First-principles data

YBi2O4At (space group P4/mmm); DFT-r2SCAN; volume 18.9 Å³/atom
DyAgSb2 (space group P4/nmm); DFT-r2SCAN; volume 24.4 Å³/atom [lab value: volume 23.78 Å³/atom (diffraction)]
monoclinic K3Bi(PO4)2 (space group P2_1/m); DFT-r2SCAN; volume 14.4 Å³/atom
monoclinic Lu4MnS7 (space group Cm); DFT-r2SCAN; volume 20.8 Å³/atom
Y2AgAu3 (space group P4mm); DFT-r2SCAN; volume 21.0 Å³/atom
C15 HfFe2 (space group Fd-3m); DFT-r2SCAN; volume 14.5 Å³/atom
orthorhombic Sc2CuAl3 (space group Pmm2); DFT-r2SCAN; volume 17.6 Å³/atom
orthorhombic CaPd2Si (space group Pnma); DFT-r2SCAN; volume 17.6 Å³/atom
rhombohedral Er7FeI12 (space group R-3); r2SCAN+rVV10; volume 35.3 Å³/atom
orthorhombic CoRuIr2O8 (space group Cmmm); r2SCAN+U; volume 10.5 Å³/atom
MnAlF5 (space group C2/c); r2SCAN+U; volume 12.0 Å³/atom [lab value: MnAlF5 (Cmcm): volume 12.03 Å³/atom (diffraction)]
monoclinic La6SbTe3S2 (space group C2/m); r2SCAN+rVV10; volume 31.0 Å³/atom
triclinic La2SiO4I2 (space group P-1); r2SCAN+rVV10; volume 22.3 Å³/atom
hexagonal PrCuIn (space group P-62m); DFT-r2SCAN; volume 22.8 Å³/atom
orthorhombic Sc8In2Ga (space group Immm); DFT-r2SCAN; volume 23.1 Å³/atom
hexagonal ScNbC2 (space group P6_3/mmc); DFT-r2SCAN; volume 11.8 Å³/atom
antiperovskite Sr3SnO (space group Pm-3m); r2SCAN+rVV10; volume 26.9 Å³/atom
orthorhombic BaLa5Ag6 (space group Cmmm); DFT-r2SCAN; volume 28.6 Å³/atom
tetragonal Ti6ZnGa (space group P4/mmm); DFT-r2SCAN; volume 16.2 Å³/atom
hexagonal Cs2I3O8(IO3) (space group P6_3); DFT-r2SCAN; volume 18.9 Å³/atom [lab value: Cs2I3O8(IO3) (P21/c): volume 19.29 Å³/atom (293 K, diffraction)]
hexagonal La5Pb3P (space group P6_3/mcm); DFT-r2SCAN; volume 32.9 Å³/atom
Co2SiO4 (space group Imma); r2SCAN+U; volume 9.9 Å³/atom [lab value: volume 9.87 Å³/atom (diffraction)]
monoclinic Na2Mn2TaSe6 (space group C2/m); DFT-r2SCAN; volume 23.6 Å³/atom
hexagonal Hf6NiBi2 (space group P-62m); DFT-r2SCAN; volume 21.3 Å³/atom